Computed values

With r2SCAN, we obtain for a Si-for-P substitution (SiP) (next to 6 Nb) in Nb2Ta2AsP3 (space group Pmm2, no. 25) (8.33% Si) a N(E) within ~0.4 eV of E_F of 0.233 states/eV per atom. Calculations on a neutral vacant Zr site (VZr) in TiZrHfN3 (space group P3m1, no. 156) (24-atom cell) with MS2 yield a N(E) within ~0.4 eV of E_F of 0.302 states/eV per atom. With r2SCAN, we obtain for pyrite-type PdAs2 a N(E) within ~0.4 eV of E_F of 0.221 states/eV per atom. Calculations on a neutral Mo-on-Zr antisite in ZrMoS4 (space group P-6m2) (54-atom cell) with LDA yield a N(E) within ~0.4 eV of E_F of 0.256 states/eV per atom. With GFN1-xTB (tight binding), we obtain for Si3CGe2 (space group Cm, no. 8) a N(E) within ~0.4 eV of E_F of 0.115 states/eV per atom. Calculations on Ni substituting for Co (16-fold site) in Co (space group Fd-3m) (1 in 24) with PBEsol yield a N(E) within ~0.4 eV of E_F of 1.259 states/eV per atom, a spin polarization near E_F of -66.32 %, a total spin magnetic moment of the cell of 39.88 μB and a maximum local spin moment of 1.775 μB. Calculations on CuBa (space group P6_3/mmc, no. 194) with PBEsol (remark: doubtful: the average over energy may be far from the value at the Fermi level itself, and can even change the other way) yield a N(E) within ~0.4 eV of E_F of 0.776 states/eV per atom. Calculations on HfTiCN (space group R3m, no. 160) with PBEsol yield a N(E) within ~0.4 eV of E_F of 0.301 states/eV per atom. With r2SCAN, we obtain for a Cl-for-Te substitution (ClTe) in rock-salt LaTe (1 in 16) a N(E) within ~0.4 eV of E_F of 0.687 states/eV per atom. Calculations on a Ga-for-Ge substitution (GaGe) (next to 3 Ge and 1 Sn) in SnGeSi (space group P3m1, no. 156) (1 in 8) with LDA yield a N(E) within ~0.4 eV of E_F of 0.132 states/eV per atom. Calculations on H-phase Ti2CS with PBEsol yield a N(E) within ~0.4 eV of E_F of 0.289 states/eV per atom. Calculations on a neutral Hf-on-Ti antisite (site 1 of 3) in Hf4Ti3IrSi8 (space group Pm) (32-atom cell) with r2SCAN+rVV10 yield a N(E) within ~0.4 eV of E_F of 0.400 states/eV per atom. With LDA, we obtain for V5B2Si (space group I4/mcm) a N(E) within ~0.4 eV of E_F of 0.461 states/eV per atom. Calculations on WK2Br6 (space group Fm-3m, no. 225) with PBE (remark: doubtful) yield a N(E) within ~0.4 eV of E_F of 0.762 states/eV per atom. With r2SCAN+rVV10, we obtain for a Br-for-S substitution (BrS) in 1T-NbS2 (space group P-3m1, no. 164) (under +1% of biaxial strain in the (0001) plane, 1 in 18) a N(E) within ~0.4 eV of E_F of 0.372 states/eV per atom. Calculations on an Al-for-Ge substitution (AlGe) in Hf5Ge3 (space group P6_3/mcm, no. 193) (16.7% Al) with PBE yield a N(E) within ~0.4 eV of E_F of 0.523 states/eV per atom. With r2SCAN, we obtain for an Al-for-In substitution (AlIn) (next to 1 As and 5 P) in In3P2As (space group I4/mmm, no. 139) (1 in 15) a N(E) within ~0.4 eV of E_F of 0.436 states/eV per atom. With PBEsol, we obtain for TiGeSi (space group P2/c) a N(E) within ~0.4 eV of E_F of 0.358 states/eV per atom. With AM05, we obtain for a Mn-for-Al substitution (MnAl) in CuCoAl2 (space group P4/mmm, no. 123) (25% Mn) a N(E) within ~0.4 eV of E_F of 0.481 states/eV per atom, a spin polarization near E_F of 6.96 %, a total spin magnetic moment of the cell of 4.578 μB and a maximum local spin moment of 3.098 μB. With PBEsol, we obtain for Si substituting for C (site 1 of 2) in Zr3C2 (space group R3m) (12.5% Si) (remark: doubtful: the average over energy may be far from the value at the Fermi level itself, and can even change the other way) a N(E) within ~0.4 eV of E_F of 0.459 states/eV per atom. Calculations on a neutral C vacancy (site 2 of 3) in Ti8C5 (space group R-3m) (26-atom cell) with r2SCAN yield a N(E) within ~0.4 eV of E_F of 0.480 states/eV per atom. With PBEsol, we obtain for SnCuAgNi4Sb (space group I-4m2, no. 119) a N(E) within ~0.4 eV of E_F of 0.539 states/eV per atom. When CaCo2P2 (I4/mmm) is measured, the ordered moment is 0.35 μB (single crystal, for Co, 4.2 K, zero-field 59Co NMR). With LDA, we obtain for CaCo2P2 (space group I4/mmm) a N(E) within ~0.4 eV of E_F of 0.693 states/eV per atom, a spin polarization near E_F of 1.42 % and a maximum local spin moment of 0.509 μB. With PBE, we obtain for a B dopant on a Cu site (site 3 of 3) in CuO (space group P63mc, hexagonal) (site fraction 1/18) a N(E) within ~0.4 eV of E_F of 1.004 states/eV per atom, a spin polarization near E_F of -11.09 %, a total spin magnetic moment of the cell of 4.124 μB and a maximum local spin moment of 0.297 μB.